Simulation summary

Formula	Space group	System	experiment	Method	Remark	Volume [Å³/atom]
C4H6N2S2Sn	No. 59	pressure: 3 GPa	C4H6N2S2Sn (Pmmn) at ambient pressure: volume = 13.92 Å³/atom (174 K, diffraction)	r²SCAN+rVV10+SOC	-	12
C4H6AuF6N2P	No. 205	uniaxially strained by +2% along [110]	unstrained C4H6AuF6N2P (Pa-3): volume = 11.80 Å³/atom (90 K, diffraction)	rVV10	-	12
ordered Si0.5Sn0.5	No. 186	-	-	DFT (LDA)	-	26
NbMoN2	No. 164	-	-	PET-OMat-S (machine-learned potential)	-	11
CoCu2Al2	No. 44	-	-	PET-OMat-S (machine-learned potential)	-	13
Ca2CuF8	No. 12	-	-	SevenNet-l3i5 (machine-learned potential)	-	14
LaNi	No. 63	-	-	DFT-r2SCAN	-	23
NbV4Rh5	No. 123	uniaxially strained by +2.4% along [100]	-	DFT-r2SCAN	-	14
Ba2SrAlO	No. 123	-	-	LAK	-	32
C18H10Br2N2O4	No. 14	pressure: 0.5 GPa	C18H10Br2N2O4 (P21/c) at ambient pressure: volume = 11.87 Å³/atom (293 K, diffraction)	HSE06+D3(BJ)	-	11
CoGe2	No. 136	-	-	HSEsol+SOC	-	16
U3O8	No. 162	-	volume = 15.12 Å³/atom (diffraction)	CHGNet 0.3.0 (machine-learned potential)	-	14
Sr3Ca3HfO8	No. 12	-	-	DFT-HSE06	-	16
Lu2NBi	P4/nmm	at 8 GPa	-	DFT-PBEsol	-	19
Cs2PoI6	No. 225	+4.5% (110) biaxial strain	unstrained Cs2PoI6 (Fm-3m): volume = 45.52 Å³/atom (diffraction)	optB88-vdW	-	51
Ta9Ir	No. 12	uniaxially strained by -2% along [010]	-	SevenNet-l3i5 (machine-learned potential)	-	18
Ca2FeRu3Si2P2	Iba2	-	-	DFT-PBEsol	-	16
C3H6NSb	C2/c	at 1 GPa	C3H6NSb (C2/c) at ambient pressure: volume = 12.48 Å³/atom (173 K, diffraction)	rVV10	-	11
Ta4Cu	I4/m	-	-	PET-OMat-S (machine-learned potential)	-	17
La2YScO6	No. 14	+1.6% (001) biaxial strain	-	DFT-PBEsol	-	14
Na2LiWO3Br3	No. 146	-	-	DFT-HSE06	-	20
K4AuI2Cl	No. 2	-	-	DFT-PBEsol	-	38
Fe4Co2PtNi3	No. 38	-	-	DFT-r2SCAN	-	12
Zn3Si2GeP6	No. 5	-	-	DFT-PBEsol	-	19
CrFe3	No. 223	-	-	MS-B86bl	doubtful	12
TiNb15	No. 221	-	-	r²SCAN+D3(BJ)-ATM	-	18
ordered Cd0.8Zn0.2S	No. 119	-2.4% (001) biaxial strain	-	Stillinger-Weber (force field)	-	23
ordered AlTe0.5Se0.5	No. 164	-	-	PET-OMAD-S+D3(BJ) (machine-learned potential)	-	26
LiAuH2S2	No. 6	-	-	DFT-r2SCAN	-	16
Sr2ZrPt3Sb4	No. 115	-1.2% (001) biaxial strain	-	CHGNet 0.3.0 (machine-learned potential)	doubtful: it relaxed to a cell whose proportions differ from the given one's by over 8%	24
La5YSb6	C2/m	-	-	PET-MAD-S 1.6 (machine-learned potential)	-	34
Cd3PtGa3Ge2	No. 189	pressure: 9 GPa	-	DFT-r2SCAN	-	17